Simulation summary

In the lab, unstrained MoN (P63mc) shows a volume of 10.01 Å³/atom (diffraction). MoN in P63/mmc (-4.5% uniaxial strain along [0001]) was studied in PBE, where its volume equals 9.9 Å³ per atom.
In the lab, unstrained Au0.5Pt0.5 (alloy) shows a band gap of 0 eV (metallic, no gap). AuPt in P-6m2 (under biaxial strain of +1.5% in the (0001) plane) was studied in PBE, where its theoretical band gap E_g equals 0.00 eV.
A two-dimensional structure of Hf4SSeTe6 (constrained to the Mo4SSeTe6 lattice) was studied in LDA (remark: doubtful), where its WF equals 4.75 eV.
Cu2CdMgO4 in Pm (Pm atomic arrangement with 46% mixed pairs) was studied in PBEsol, where its unit-cell parameter a equals 4.886 Å, its unit-cell parameter b equals 3.370 Å, its lattice constant c equals 5.959 Å, its D_calc equals 5.548 g/cm3 and its ⟨d_NN⟩ equals 1.975 Å.
As measured, unstrained Te (P3221) has a highest zone-centre phonon of 141 cm⁻¹ (Raman at room temperature). tellurium-I (uniaxial [11-20] strain of -1%) was studied in PBE+D3(BJ) (remark: without LO-TO splitting), where its highest optical phonon frequency at Γ equals 127 cm^-1.
SnHf2GeO8 in Cmmm was studied in MACE-MPA-0 (machine-learned potential), where its G_VRH equals 97.91 GPa, its Hill Young's modulus E_H equals 250.3 GPa, its Voigt-Reuss-Hill Poisson ratio ν_VRH equals 0.278, its polycrystalline longitudinal elastic wave velocity v_l equals 6.371 km s⁻¹, its transverse wave speed c_T in a polycrystalline solid equals 3.532 km s⁻¹ and its Debye temperature from elastic wave velocities equals 512.7 K.
ZnMgO2 in P3m1 (P3m1 atomic arrangement with 50% mixed pairs) was studied in LDA, where its energy measured from that of the P3m1 ordering with an unlike-pair fraction of 17% equals -5.163 meV atom⁻¹.
As measured, NbC (Fm-3m) has a shear modulus of 167 GPa (average shear modulus) and a Young's modulus of 580 GPa. niobium monocarbide in F-43m was studied in LDA, where its D(E) averaged from about 0.2 eV below to about 0.2 eV above E_F equals 0.506 states/eV per atom, its mean Fermi speed equals 5.299 10⁵ m/s, its G_VRH equals 63.92 GPa, its Hill Young's modulus E_H equals 175.5 GPa, its elastic stiffness constant C11 equals 304.9 GPa and its elastic stiffness constant C12 equals 192.2 GPa.
Within PET-MAD-S 1.6 (machine-learned potential), AlGaInP3 in P3m1 is found to have a formation energy per atom of -0.51 eV atom⁻¹.
Within PBEsol, NiZrSi2 in Pmn21 (under biaxial strain of +1.5% in the (100) plane) is found to have a theoretical band gap E_g of 0.00 eV.
As measured, CuSbS2 (Pnma) has a volume of 20.69 Å³/atom (diffraction). copper antimony disulfide in Amm2 was studied in PBEsol, where its volume equals 18.5 Å³ per atom.
Within LDA, lanthanum tantalate in Cmmm is found to have a harmonic average of the effective mass of holes over crystal directions of 1.307 mₑ.